Simulation summary

MoO3-II, -0.5% biaxial strain in the (001) plane
functional: rev-vdW-DF2
atomic volume: 12.7 Å3/atom
expt.: unstrained MoO3 (Pnma): volume = 12.69 Å³/atom (diffraction)